compound & symmetry & case & method & cell volume per atom [Å3/atom] & experiment \\
\hline
GeB2O4 & Pbcn & - & r2SCAN & 11 & - \\
Al2PtRhNi2NaRbSi2 & Pmm2 & - & r²SCAN+rVV10 & 18 & - \\
Pb3AgK5I12 & Pm & - & r2SCAN & 49 & - \\
BaScIr & P4/nmm & - & r2SCAN & 30 & - \\
TiNiBa2O6 & R3m & - & r2SCAN & 13 & - \\
Ta32PtSr7O88 & P1 & spin-unpolarized & r2SCAN & 13 & - \\
Ir3Os12La4As49 & R-3 & - & r2SCAN & 19 & - \\
ReNb3AgY11O28 & P1 & - & HSE06 & 13 & - \\
ScZn4Te6 & C2/m & - & r²SCAN+rVV10 & 29 & - \\
HfInScO5 & Pnma & - & HSE06 & 12 & - \\
Nb4BS4 & I4/mcm & - & r2SCAN & 26 & - \\
Y4Ge3Si & Pmm2 & - & r2SCAN & 22 & - \\
Al2Ba6Te3O18 & Immm & - & r2SCAN & 14 & - \\
niobium monoselenide & P-43m & - & r2SCAN & 19 & - \\
RhMg4LiF12 & I4_1md & - & r2SCAN & 11 & - \\
Nb8HgP4Se8 & P-6m2 & - & r²SCAN+rVV10 & 21 & - \\
potassium bismuthate & Cmcm & - & HSE06 & 18 & - \\
RuPrGe & P4/nmm & - & r2SCAN & 22 & - \\
MgLiNaSiTe4 & I-4 & - & r2SCAN & 32 & - \\
Hf2Te & C2/m & - & r2SCAN & 24 & - \\
AlBeNd3S7 & P6_3 & - & r2SCAN & 22 & - \\
Cu2MgY2 & P4/mbm & - & r2SCAN & 22 & volume = 21.76 Å³/atom (diffraction) \\
MnRaO3 & P6_3/mmc & - & r²SCAN+U & 14 & - \\
Zn5Cu2Pd & I4/mmm & - & r2SCAN & 13 & - \\
SnInZnN3 & C222 & - & r²SCAN+rVV10 & 14 & - \\
Sc8KB12 & Pmma & - & r²SCAN+rVV10 & 14 & - \\
Sr3Th2Sn2As6 & R-3m & - & r²SCAN+rVV10 & 29 & - \\
AgV2O6 & Pbcn & - & r²SCAN+U & 11 & - \\
CaMnB2O6 & R-3 & - & r²SCAN+rVV10 & 10 & - \\
KSc3O4 & R-3m & - & PBEsol & 12 & - \\
HgAgOF & Cmcm & - & r²SCAN+rVV10 & 16 & - \\
MgCa4S5 & R-3m & - & HSE06 & 22 & - \\